Computed values

At the HSE06 hybrid DFT level, BaSr4N2O2 (space group C2/m, no. 12) shows a ΔHf of -1.27 eV/atom.
Experimentally, unstrained Ni3Fe (Pm-3m) has a volume of 11.14 Å³/atom (diffraction). According to r²SCAN+rVV10, awaruite (Ni3Fe) (uniaxial [110] strain of -2%) has a mean atomic volume of 10.6 Å³/atom.
At the r2SCAN meta-GGA level, BaHSBr (space group P63mc, no. 186) (constrained to the BaHSI lattice) shows a static k value of 8.3.
At the HSE06 hybrid DFT level, Li2TlSbBr6 (space group R-3, no. 148) shows a ΔHf of -1.17 eV/atom.
In the lab, Al0.2Ga0.8Sb (alloy, F-43m) shows a band gap of 0.94 eV (300 K, cast ingot, p-type 8.6e17 to 2.8e18 cm-3, optical). At the SCAN level, Ga4AlSb5 (space group Imm2, no. 44) (sheared by +2.25% between the [001] and [010] axes) shows a calculated minimum direct band gap of 0.202 eV.
At the r2SCAN meta-GGA level, CaPtN (space group P4/mmm) (remark: doubtful) shows a λep of 0.130.
At the DFT (PBEsol) level, Zr8Pd (space group I4/mmm, no. 139) shows a mass density of 7.368 g cm⁻³, a nearest-neighbor distance averaged over all atoms of 2.960 Å, an a of 10.79 Å, a unit-cell edge length c of 3.240 Å and a mean first-shell distance ⟨R⟩ for the Zr site of 3.157 Å.
According to TASK, MgCd4O5 (space group I-4, no. 82) has a CBM effective mass of 0.24 m_e.
At the r2SCAN meta-GGA level, RbKSe6At2 (space group R3, no. 146) shows a lowest Γ-point phonon frequency excluding acoustic modes (imaginary reported as negative) of 10.88 cm-1.
At the DFT (PBEsol) level, BeSe (space group P42/mnm, no. 136) (uniaxial [001] strain of +1%) shows a strain energy of 0.651 meV per atom and a uniaxial stress (+ tensile, − compressive) of 1.288 GPa.
According to DFT (PBEsol), Ba2ZrTiO6 (space group Fm-3m, no. 225) (+1.5% strain along [111], no Poisson relaxation) has a strain energy of 2.826 meV per atom and a uniaxial stress (+ tensile, − compressive) of 4.411 GPa.
According to DFT-LDA, LaRhTe (space group F-43m, no. 216) has a hole effective mass (harmonic mean over directions) of 0.211 m_e, a Voigt–Reuss–Hill shear modulus of 36.22 GPa, an E_VRH of 97.46 GPa, an elastic modulus C11 of 185.7 GPa and an elastic modulus C12 of 64.73 GPa.
According to r2SCAN meta-GGA, Cu2ZnPbSe4 (space group I-4, no. 82) has a mean atomic volume of 23.9 Å³/atom.
According to r2SCAN meta-GGA, YV2Ga2 (space group I4/mmm, no. 139) (under an applied pressure of 10 GPa) has an a of 3.719 Å, a unit-cell edge length c of 11.74 Å, a mass density of 6.754 g cm⁻³, a nearest-neighbor distance averaged over all atoms of 2.573 Å, a shortest Ga–X distance (X in the first shell) of 2.458 Å and a maximum distance from Ga to its first-shell neighbors of 2.523 Å.
At the PBEsol+SOC level, TaWV2S8 (space group P3m1, no. 156) shows a calculated energy band gap of 0.00 eV.
At the r²SCAN+D3(BJ) level, V3S5Se (space group P3m1, no. 156) shows a density of states within about 0.2 eV of the Fermi energy of 0.255 states/eV per atom, a degree of spin polarisation around EF of -69.58 % and a maximum local spin moment of 0.960 μ_B.
According to r2SCAN meta-GGA, InAl3N3P (space group Pm, no. 6) (biaxially strained by -0.75% in the (001) plane) has a maximum distance from P to its first-shell neighbors of 2.329 Å and a relative change in the (001) interplanar spacing of 0.533 %.
According to r2SCAN meta-GGA, NbVB8 (space group C2/m, no. 12) (under an applied pressure of 6 GPa) has a density of states within about 0.2 eV of the Fermi energy of 0.304 states/eV per atom.
At the HSE06 hybrid DFT level, Sr4CdHgAs4 (space group Cm, no. 8) (biaxially strained by +1% in the (001) plane) (remark: without LO-TO splitting) shows a highest Γ-point phonon frequency of 173 cm-1.
At the DFT (PBEsol) level, Au2In2Sb (space group P-3m1, no. 164) (uniaxial [11-20] strain of -3%) shows a calculated energy band gap of 0.00 eV.
According to DFT (PBEsol), InGa4P5 (space group I-4m2, no. 119) (remark: without LO-TO splitting) has a highest Γ-point phonon frequency of 374 cm-1.
According to r²SCAN+SOC, WCu4Al3 (space group P4/mmm, no. 123) has a calculated energy band gap of 0.00 eV.
At the optPBE-vdW level, In3Al2AsSb4 (space group R3m, no. 160) (remark: without LO-TO splitting) shows a highest Γ-point phonon frequency of 331 cm-1.
At the DFT (PBEsol) level, CaC2-III shows a calculated energy band gap of 2.03 eV.
At the HSE12 level, Y3LiCu2 (space group P4/mmm, no. 123) (constrained to the Y3PdCu2 lattice) shows a calculated energy band gap of 0.00 eV.
According to HSE06 hybrid DFT, Sr6S5Te (space group C2/m) has a ΔHf of -2.24 eV/atom.
At the MACE-MPA-0 (machine-learned potential) level, InAl4PSb4 (space group R3m) shows a Voigt–Reuss–Hill shear modulus of 22.99 GPa, an E_VRH of 60.14 GPa, an elastic modulus C11 of 85.47 GPa, an elastic modulus C12 of 35.67 GPa, an elastic modulus C13 of 32.25 GPa and an elastic modulus C33 of 99.63 GPa.
At the DFT (PBEsol) level, CsMg2Cd2As3 (space group P4mm, no. 99) shows a hole effective mass (harmonic mean over directions) of 0.332 m_e, a Voigt–Reuss–Hill shear modulus of 18.10 GPa, an E_VRH of 45.11 GPa, an elastic modulus C11 of 78.48 GPa and an elastic modulus C12 of 15.41 GPa.
According to HSEsol+SOC, SnMg3O4 (space group P-4m2, no. 115) has a calculated minimum direct band gap of 0.438 eV.
When unstrained MgTe (P63mc) is measured, the volume is 33.00 Å³/atom (diffraction). At the r2SCAN meta-GGA level, B8 MgTe (biaxially strained by +1% in the (0001) plane) shows a mean atomic volume of 26.7 Å³/atom.
According to AM05, Zn5S2SeTe2 (space group Cm, no. 8) (biaxially strained by +2% in the (001) plane) has a calculated energy band gap of 0.94 eV.
According to DFT (PBEsol), CsScO2 (space group P63/mmc, no. 194) (remark: without LO-TO splitting) has a highest Γ-point phonon frequency of 557 cm-1.